According to hybrid DFT (HSE06), RbYTe2 (P6_3/mmc, #194) has a computed band gap of 2.09 eV.
According to r2SCAN+rVV10, Sc3AsTe (P2_1/m, #11) has a volume of 22.5 Å³ per atom.
At the DFT (r2SCAN) level, Zr5NbC5 (C2/m, #12) shows a volume of 13.8 Å³ per atom.
According to hybrid DFT (HSE06), titanium orthosilicate (F-43m, #216) has a computed band gap of 5.86 eV.
At the r2SCAN+U level, a cobalt interstitial (Co_i) in low-temperature orthorhombic La2NiO4 (remark: with the framework broken) shows a binding energy of one added Co atom of -4.30 eV.
At the DFT (r2SCAN) level, Cu3AlSe4 (I-42m, #121) shows a density of 5.28 g/cm³, an energy above competing phases of 3 meV/atom, a cohesive energy of 3.65 eV/atom and a states at Fermi level of 0.76 per eV per atom.
According to DFT (r2SCAN), the (103) facet of Nb5W3 (P4/mmm, #123) has a surface energy of 2.82 J/m².
According to DFT (r2SCAN), GdMnAl4 (Cmcm, #63) has a largest atomic moment of 7.17 μB, a magnetisation of 0.00 T, a size of the spin polarisation at Fermi level of 0.00 % and a lead of parallel spins over the best other order of -53 meV per magnetic atom.
At the r2SCAN+rVV10 level, SrZr(BO3)2 (R-3) shows a volume of 12.1 Å³ per atom.
At the r2SCAN+rVV10 level, wolframite-type magnesium tungstate (P2/c, #13) shows a volume of 10.8 Å³ per atom. Experimentally, it has a volume of 10.98 Å³/atom (diffraction).
At the DFT (r2SCAN) level, lanthanum tantalum oxynitride (Fmmm, #69) shows an energy of formation of -2.20 eV per atom.
According to DFT (r2SCAN), Ag7Mg(P2O7)4 (C2, #5) has a density of 4.52 g/cm³, an energy above competing phases of 14 meV/atom and a cohesive energy of 4.63 eV/atom.
According to an estimate of Ce³⁺'s light (PBEsol ΔSCF and a learned potential's force constants, scaled to measurement), Gd3Ga5O12 garnet has an estimated energy of Ce³⁺'s 5d-4f emission of 2.56 eV.
At the DFT (r2SCAN) level, AgPtO2 (P2/m, #10) shows a bulk modulus of 143 GPa.
According to hybrid DFT (HSE06), Sr6HfO8 (Fm-3m, #225) has an energy of formation of -2.98 eV per atom.
At the DFT (r2SCAN) level, HfTaRe2 (Fm-3m) shows an energy of formation of -0.45 eV per atom.
At the DFT (r2SCAN) level, Mg8ZnN6 (P-1) shows a net moment of 0.00 μB per atom.
According to DFT (r2SCAN), barium metavanadate (C222, #21) has a density of 3.92 g/cm³, an energy above competing phases of -12 meV/atom and a cohesive energy of 6.00 eV/atom.
At the DFT (r2SCAN) level, Cd4ZnTe5 (R3m, #160) shows a computed least direct gap of 1.14 eV. As measured, Cd0.8Zn0.2Te (alloy, F-43m) has an optical gap of 1.57 eV (300 K, transmission cut-on energy, optical transmission).
At the DFT (r2SCAN) level, the (131) surface of ThNb2N4 (Cmcm) shows a surface energy of 1.38 J/m².
At the DFT (r2SCAN) level, the (11-23) surface of Ta2V3Os (R-3m) shows a work function of 4.26 eV.
According to DFT (r2SCAN), Hf2TcFe3 (P6_3/mmc, #194) has a density of 11.50 g/cm³, an energy above competing phases of 32 meV/atom, a cohesive energy of 5.76 eV/atom and a states at Fermi level of 0.32 per eV per atom.
According to DFT (r2SCAN), AgHg2InTe4 (I-42m, #121) has a bulk modulus of 41 GPa.
According to DFT (r2SCAN), V2RhC (P6_3/mmc, #194) has a computed band gap of 0.00 eV.
According to rev-vdW-DF2, the (02-21) facet of A7 antimony has a surface energy of 0.41 J/m².
At the r2SCAN+rVV10 level, a neutral tellurium vacancy defect (VTe) in Pb3SnTe4 (R-3m, #166) shows a change of the net moment by a vacancy of 0.00 μB.
At the RPBE level, the (100) facet of FeNbTe3 (P2_1/m, #11) shows an adsorption energy of H by RPBE of 0.485 eV.
At the hybrid DFT (HSE06) level, Ba8ZrTi7O24 (I4mm, #107) shows a volume of 13.1 Å³ per atom.
According to DFT (r2SCAN), Ti2Cr2C3 (C2/m, #12) has a density of 5.32 g/cm³, an energy above competing phases of 27 meV/atom, a cohesive energy of 6.13 eV/atom and a states at Fermi level of 0.44 per eV per atom.
According to r2SCAN+rVV10, Sc2GeTe4 (C2/m, #12) has a net moment of 0.00 μB per atom.
At the r2SCAN+rVV10 level, the (001) facet of ScAg2 (I4/mmm, #139) shows a surface energy of 1.76 J/m².
According to r2SCAN+rVV10, LiSc3Pt4 (P4/mmm, #123) has a shear modulus of 55 GPa and a Young's modulus of 147 GPa.